DFT results

## InAlCdO₄ (space group Imma)
DFT (LDA) results
cell volume per atom: 11.9 Å3/atom

## WMoTa₂O₁₁ (space group R3m)
MACE-MPA-0+D3(BJ) (machine-learned potential) results
cell volume per atom: 16.6 Å3/atom

## ordered TiSi₀.₅Ge₀.₅ (space group C2/m)
MACE-MPA-0 (machine-learned potential) results
remark: doubtful
cell volume per atom: 15.4 Å3/atom

## ordered Zr₀.₅Ti₀.₅O₂ (space group Pmc2₁)
DFT-PBEsol results
cell volume per atom: 18.5 Å3/atom

## cubic calcium titanate
DFT-PBEsol results
cell volume per atom: 11.4 Å3/atom
expt.: CaTiO3 (Pnma): volume 11.17 Å³/atom (298 K, diffraction)

## AlTiC₂ (space group R3̄m)
DFT-PBE results
cell volume per atom: 10.0 Å3/atom

## tetragonal YOCl (space group P4/nmm)
SevenNet-0 (machine-learned potential) results
cell volume per atom: 17.4 Å3/atom
expt.: volume 16.75 Å³/atom (diffraction)

## rock-salt YN (space group Fm-3m)
PET-MAD-S 1.6 (machine-learned potential) results
cell volume per atom: 14.8 Å3/atom
expt.: volume 14.65 Å³/atom (diffraction)

## calcium fluoride (CaF₂) (space group Fm3̄m)
DFT (r2SCAN) results
cell volume per atom: 13.4 Å3/atom
expt.: volume 13.58 Å³/atom (diffraction)

## NbScBa₂O₆ (space group P4/mmm)
DFT (LDA) results
cell volume per atom: 13.4 Å3/atom

## ordered Bi₂Se₁.₅Te₁.₅ (space group P2/m)
DFT (LDA) results
cell volume per atom: 30.7 Å3/atom

## Al2TaNbO8 (space group P2)
DFT-PBE results
cell volume per atom: 10.3 Å3/atom